Simulation summary

Formula; Symmetry; System; Theory; Remark; Result; experimental value
BaCa2Ru2O7(103) surface; P42/mnm; -; r2SCAN+rVV10; -; surface energy 1.45 J/m²; -
B3C26N3(0001) surface; R3m; -; r2SCAN+D4; may be polar; surface energy 0.18 J/m²; -
Zn11I2O18; P-3; -; r²SCAN; -; net magnetic moment 0.00 μB per atom; -
Al3VO6; P-1; -; r2SCAN+U; -; formation energy -3.15 eV per atom; -
K12Zn5GeS12; P1; -; HSE; -; "calculated band gap with spin-orbit coupling 2.54 eV; density 2.55 g/cm³; energy above competing phases 55 meV/atom"; -
KSnP; P63mc; -; r2SCAN+rVV10; -; net magnetic moment 0.00 μB per atom; -
NaSr2SbTe; P4/nmm; -; r2SCAN+rVV10; -; bulk modulus 33 GPa; -
Re2CoOs; Cmcm; -; r²SCAN; -; "shear modulus 218 GPa; Young's modulus 550 GPa"; -
BiSi4N7; F-43m; -; r²SCAN; -; formation energy -0.51 eV per atom; -
Ba3AuO4; Cmmm; -; r2SCAN+rVV10; -; net magnetic moment 0.00 μB per atom; -
Mg4V2O9; P-3c1; -; r²SCAN; -; bulk modulus 169 GPa; -
Cd16TeS15; Im-3m; (110) surface; r2SCAN+rVV10; perhaps lowered by a distortion; surface energy 0.71 J/m²; -
K2Nb2MoO6; Amm2; interstitial hydrogen (H_i); r2SCAN, against HSE06's band edges; -; "defect's donor level, below the conduction-band bottom 1.17 eV; defect's acceptor level, above the valence-band top 0.65 eV; defect's deepest level, from the nearer band edge 0.65 eV; formation energy of interstitial H⁺ at the valence-band top 1.92 eV"; -
ZnSO4; F-43m; -; r²SCAN; -; formation energy -1.45 eV per atom; ZnSO4 (Pnma): formation enthalpy -983 kJ/mol, or -1.698 eV/atom (powder, standard thermochemical table)
Zn6SiCl16; I-43m; -; r²SCAN; -; volume 26.5 Å³ per atom; -
Ba3Pd(PF6)8(101) surface; Amm2; -; r2SCAN+rVV10; -; surface energy 0.13 J/m²; -
Ta3Co3Sb4; I-43d; -; r2SCAN+rVV10; -; net magnetic moment 0.00 μB per atom; -
Sn2O(SO4); P-421c; -; r²SCAN; -; formation energy -1.45 eV per atom; -
AgZn2GaTe4; I-42m; -; r²SCAN; -; "shear modulus 21 GPa; Young's modulus 56 GPa"; -
tetragonal GeS2(110) surface; I-42d; -; r2SCAN+rVV10; -; surface energy 0.60 J/m²; -
Nb4C3(001) surface; C2/c; sites: 2; RPA, on RPBE's structures; -; adsorption energy of CO in the RPA -1.97 eV; -
MgCd2BeTe4; I-4; -; GGA-PBEsol; -; "shear modulus 17 GPa; Young's modulus 46 GPa"; -
NaLi5Mg2V8B18F2; P3m1; -; r²SCAN; with most of the surface rearranged; "flatness of the equilibrium shape 8.39; share of the equilibrium shape on its main form of face 80 %; mean surface energy of the equilibrium shape 0.62 J/m²"; -
Sc2B3C; Cmcm; (131) surface; r²SCAN; -; surface energy 1.86 J/m²; -
ScTi2Tc4; R-3m; (01-15) surface; r²SCAN; -; surface energy 2.66 J/m²; -
chalcopyrite BeSiN2; -; -; HSE; -; "calculated least direct gap 4.87 eV; density 3.27 g/cm³"; BeSiN2 (wurtzite, P63mc): density 3.24 g/cm³ (calculated from lattice parameters, X-ray)
CeIr3Sn2; P6mm; -; r²SCAN; -; net magnetic moment 0.00 μB per atom; -
Lu2MgHfAs4(001) surface; I4/mmm; -; r²SCAN; -; surface energy 0.71 J/m²; -
CaNdAlO4; Pnma; -; HSE; 4f levels left out; calculated band gap 5.37 eV; -
Dy3CdO2(BH4)2Br4F; Pm; -; HSE; 4f levels left out; calculated least direct gap 4.64 eV; -
Co4(HPO2Cl)(H2PO2)3Cl4·4H2O; P1; -; r2SCAN+U+rVV10; -; bulk modulus 18 GPa; -
TeO3; Cmcm; -; the study of doping limits (r2SCAN, against HSE06's band edges); -; "p-type doping limit above the valence-band top 1.24 eV; n-type doping limit below the conduction-band bottom -2.14 eV"; -